Calculated properties

In the lab, unstrained CdTiO3 (ilmenite, R-3) shows a = 5.248, c = 14.906 Å (low-temperature form) and a density of 5.8 g/cm³. DFT-PBEsol predicts that ilmenite cadmium titanium oxide (ε$_{biax}$ = +1% in the (0001) plane) has a lattice constant a of 5.294 Å, a lattice constant c of 14.70 Å, a density of 5.817 g/cm³, a mean distance to the nearest neighbour of 1.957 Å, a shortest distance from Cd to its first shell of neighbours of 2.227 Å and a longest distance from Cd to its first shell of neighbours of 2.419 Å.
DFT-r2SCAN gives AuAg$_2$Sn$_2$ (space group #41) a density of states within about 0.2 eV of the Fermi level of 0.282 states/eV per atom.
LDA (VWN) gives MnIrSi (space group #62) a magnetic moment of 1.06 μB per atom.
MACE-MPA-0 (machine-learned potential) predicts that HfMo3N4 (space group C2/m) has a volume of 10.6 Å³ per atom.
DFT-PBE gives ordered Si$_{0.5}$Ge$_{0.5}$ (space group #44) a lattice constant a of 3.974 Å, a lattice constant b of 11.90 Å, a lattice constant c of 5.609 Å, a density of 3.785 g/cm³, a mean distance to the nearest neighbour of 2.399 Å and a shortest distance from Si to another atom of 2.367 Å.
When CsO4Cl (F-43m) is measured, the volume is 21.01 Å³/atom (diffraction). PBEsol+D3(BJ) gives cubic CsO$_4$Cl a volume of 18.8 Å³ per atom.
PBE+D3(BJ) predicts that LiIn (space group #221) (remark: doubtful: it includes the strain energy of another functional's geometry) has a formation energy of -0.34 eV per atom.
RPBE gives CsGaRe2O6 (space group P4/mmm) (remark: doubtful: it includes the strain energy of another functional's geometry) a formation energy of -1.15 eV per atom.